Simulation summary

We ran RPBE on a (11-20)-oriented surface of rhombohedral Li4Ag2InBi [R3m, no. 160] (9.3-Å-thick slab) (remark: doubtful: it includes the strain energy of another functional's geometry) and found that its surface energy is 0.57 J/m^2.
We ran PET-OMat-S+D3(BJ) (machine-learned potential) on a (11-20)-oriented surface of rhombohedral Be3ZnS2Te2 [R3m, no. 160] (3.8-Å-thick slab) and found that its surface energy is 0.50 J/m^2.
When LiCo2GaO4 [C2/m] is calculated with PBEsol, the formation energy is -1.12 eV atom⁻¹.
When a sheet of rhombohedral Hf3S5Se [R3, no. 146] (thickness of 2 layers) is calculated with LDA, the computed Eg is 0.90 eV. Measurements on bulk Hf3S5Se (alloy, P-3m1) find a band gap of 1.73 eV (300 K, optical absorption edge).
We ran HSE06 on the (100) surface of Al3P2As [Imm2] (7.8 Å film) and found that its computed Eg is 2.03 eV.
When aluminum incorporated on the magnesium sublattice (Al_Mg) in trigonal MgZnO2 [P3m1, no. 156] (1-in-9 doping, with -1.5% equibiaxial strain parallel to (0001)) is calculated with SevenNet-l3i5 (machine-learned potential), the substitutional energy is -0.56 eV.
We ran PBEsol on carbon incorporated on the nitrogen sublattice (C_N) in rocksalt HfN [Fm-3m, no. 225] (1-in-16 replacement) and found that its substitutional energy is 1.40 eV.
When a (11-20)-oriented surface of trigonal MnSiSb2 [P3m1, no. 156] (4.0-Å-thick slab) is calculated with vdW-DF2, the density of electronic states g(E) within roughly 0.2 eV on either side of the Fermi level is 0.623 states/eV per atom, the spin polarisation of the electronic states near the Fermi level is 35.23 % and the highest spin magnetic moment among all atomic sites is 3.601 μB.
We ran LDA on the (110) surface of thortveitite-type In2Ge2O7 [C2/m] (15.7 Å film) and found that its E_vac − E_CBM is 6.17 eV.
When a sheet of monoclinic Sn2S3Se [Cm, no. 8] (thickness of 3 layers) is calculated with r2SCAN+rVV10 (remark: doubtful), the VBM depth below vacuum is 6.34 eV.
We ran PET-OMat-S (machine-learned potential) on a (100)-oriented surface of orthorhombic RuGeS [Pmn2_1, no. 31] (7.4-Å-thick slab) and found that its surface energy is 1.24 J/m^2.
When a (110)-oriented surface of tetragonal Ca2SrPBi [P4/mmm, no. 123] (9.2-Å-thick slab) is calculated with PBE, the computed Eg is 0.18 eV.
When the (010) surface of CoFe [Cmmm] (8.0 Å film) is calculated with PBEsol, the spin polarisation of the electronic states near the Fermi level is -65.85 % and the highest spin magnetic moment among all atomic sites is 2.851 μB.
When a neutral missing oxygen atom (Va_O) (site 2 of 4) in monoclinic MnFeV2O7 [C2, no. 5] (33-atom host supercell) is calculated with HSE06, the computed largest gap near EF is 0.757 eV, the computed energy separation between the highest filled and lowest empty states is 0.757 eV, the cell spin magnetic moment is 29 μB and the highest spin magnetic moment among all atomic sites is 4.079 μB.
We ran PET-OMat-S (machine-learned potential) on rhombohedral Ti3HfCN3 [R3m, no. 160] and found that its frequency of the lowest Γ-point optical mode (negative values denote imaginary frequencies) is 114.0 1/cm.
We ran SevenNet-l3i5 (machine-learned potential) on neutral germanium on the bismuth site (Ge_Bi) (site 2 of 2) in rhombohedral GeBi2Te4 [R3m, no. 160] (28-atom simulation cell, with respect to the elemental phases) (remark: doubtful: it includes the strain energy of another functional's geometry) and found that its E_f is 0.20 eV.
We ran PBE on a neutral missing scandium atom (V_Sc) (site 2 of 2) in monoclinic Y2Sc3N5 [C2/m, no. 12] (30-atom host supercell) and found that its cell spin magnetic moment is 1.047 μB and its highest spin magnetic moment among all atomic sites is 0.115 μB.
We ran PBE+D3(BJ) on beta-TeO2 [Pbca, no. 61] and found that its unit-cell parameter a is 5.405 Å, its b-axis lattice constant is 5.709 Å, its cell length c is 11.82 Å, its density ρ is 5.815 g/cc, its average distance from each atom to its closest neighbor is 1.940 Å and its mean interlayer distance is 5.909 Å. In experiments on it, a = 5.464, b = 5.607, c = 12.035 Å (diffraction, on the paper's own axes) and the density is 5.87 g/cm³ (β).
We ran optB88-vdW on a sheet of Bi3SbSeTe5 [Cm] (3 layers) and found that its conduction-band effective mass is 0.12 mₑ.
When aluminum incorporated on the magnesium sublattice (Al_Mg) in cubic MgCuSn [F-43m, no. 216] (1-in-8 replacement) is calculated with MACE-MPA-0 (machine-learned potential), the substitutional energy is 0.39 eV.
We ran PBE on the (100) surface of β-GaAlO3 [C2/m] (17.9 Å film) and found that its VBM depth below vacuum is 7.07 eV.
When neutral carbon on the silicon site (C_Si) in orthorhombic SiC [Cmmm, no. 65] (28-atom cell, C-rich growth conditions) is calculated with PET-MAD-S 1.6+D3(BJ) (machine-learned potential), the E_f is 2.14 eV.
We ran PBE+D3(BJ) on a (010)-oriented surface of monoclinic Al4P3As [Cm, no. 8] (3.9-Å-thick slab) and found that its E_vac − E_CBM is 3.57 eV.
We ran PBE+D3(BJ) on a sheet of C and found that its workfunction is 4.12 eV.